Computed values

compound, space group, case, measured, functional, remark, result
V, Im-3m, -, "density = 6110 kg/m³ (cubic, 298 K), a = 3.039 Å (293 K)", GGA-PBE, -, density 6.277 g/cm³; mean distance to the nearest neighbour 2.597 Å; lattice constant a 2.998 Å; mean distance from the V site to its 8 nearest neighbours 2.597 Å
hcp Hf, P63/mmc, -, -, r²SCAN, -, lowest optical phonon at the zone centre (negative if imaginary) 87.72 cm⁻¹
GeIn2O7Si, C2/m, C2/m order with 100% unlike pairs, -, revPBE, -, volume 13.3 Å³ per atom
CoFeNi2, Fm-3m, -, -, r²SCAN, -, density of states within about 0.2 eV of the Fermi level 0.885 states/eV per atom; mean Fermi velocity 3.877 10⁵ m/s; spin polarisation near the Fermi level -70.55 %; largest spin moment on one atom 3.002 μB
alpha-Mg3Sb2, -, -0.8% uniaxial strain along [0001], -, PET-OMat-S (machine-learned potential), without LO-TO splitting, top optical phonon 239 cm⁻¹
K4Mn2O5Rb2, P42/mnm, -, -, PBE+U, -, largest spin moment on one atom 4.400 μB
C8Rb, Fddd, -2.25% uniaxial strain along [010], -, PET-OMAD-S (machine-learned potential), -, "energy relative to the unstrained cell 12.44 meV/atom; uniaxial stress, positive in tension -13.34 GPa"
MoN2W, Pnnm, -0.8% biaxial strain in the (001) plane, -, GGA-PBE, -, longest distance from Mo to its first shell of neighbours 2.184 Å; strain normal to the (001) plane 0.657 %
Cu3GaNi3Ta, Pmmm, -2.4% uniaxial strain along [100], -, PET-OMat-S (machine-learned potential), -, volume 12.5 Å³ per atom
AgCoNbRh, Pmmm, +3% biaxial strain in the (001) plane, -, PET-MAD-S 1.6 (machine-learned potential), -, "energy relative to the unstrained cell 19.92 meV/atom; mean in-plane stress, positive in tension 6.935 GPa"
Al8Cu3Pt, C222, -2% biaxial strain in the (100) plane, -, GGA-PBEsol, -, longest distance from Cu to its first shell of neighbours 2.582 Å; strain normal to the (100) plane 1.742 %
PbS2Ta, P63/mmc, -, -, r²SCAN, without LO-TO splitting, top optical phonon 391 cm⁻¹
orthorhombic tridymite (O2Si), C2221, -, "O2Si (amorphous): electron mass = 0.5 m_e (film, tunnelling effective mass, thermally grown thin oxide, Fowler-Nordheim tunnelling)", GGA-PBEsol, -, mean electron mass 0.54 electron masses
W10GeSi5, Fmm2, -, -, PET-MAD-S 1.6 (machine-learned potential), -, shear modulus (Hill average) 126.8 GPa; Young's modulus (Hill average) 325.3 GPa; Poisson's ratio (Hill average) 0.283; longitudinal speed of sound in a polycrystal 5.319 km/s; transverse speed of sound in a polycrystal 2.926 km/s; elastic Debye temperature 399.3 K
AsFeO3, R3m, -, -, revPBE, not the ground state, largest spin moment on one atom 3.879 μB
stannite-type Cu2MnSe4Sn, -, +3.6% shear strain between [001] and [100], -, GGA-PBEsol, -, mean distance to the nearest neighbour 2.422 Å; shortest distance from Sn to its first shell of neighbours 2.600 Å; longest distance from Sn to its first shell of neighbours 2.616 Å
MnPtSe2, P-3m1, -, -, SevenNet-0 (machine-learned potential), -, energy of formation -0.25 eV per atom
AlAs2Ga, P-4m2, -3% biaxial strain in the (001) plane, -, r2SCAN+D3(BJ), -, volume 21.9 Å³ per atom
lacunar spinel AlMo4S8, F-43m, at 1.5 GPa, AlMo4S8 (F-43m) at ambient pressure: volume = 17.65 Å³/atom (diffraction), SevenNet-l3i5 (machine-learned potential), -, volume 17.9 Å³ per atom
rocksalt NZr, -, -, "shear modulus = 153 GPa (rock salt, average shear modulus), Young's modulus = 510 GPa (fcc), C11 = 471 GPa (295 K, neutron scattering), C12 = 88 GPa (295 K, neutron scattering)", GGA-PBE, -, density of states within about 0.2 eV of the Fermi level 0.336 states/eV per atom; mean Fermi velocity 10.11 10⁵ m/s; shear modulus (Hill average) 155.0 GPa; Young's modulus (Hill average) 386.0 GPa; elastic constant C11 543.0 GPa; elastic constant C12 106.8 GPa
CdGaInO4, R3m, at 7.5 GPa, -, GGA-PBEsol, -, volume 12.2 Å³ per atom
rocksalt AsSn, -, at 2 GPa, -, MACE-MPA-0 (machine-learned potential), -, volume 23.3 Å³ per atom
cubic LaO3Sc, -, -, -, GGA-PBEsol, doubtful, energy relative to the P2/m structure -8.68 meV/atom
Ru2Cu, P4/mmm, -, -, PET-OMat-S (machine-learned potential), -, volume 15.5 Å³ per atom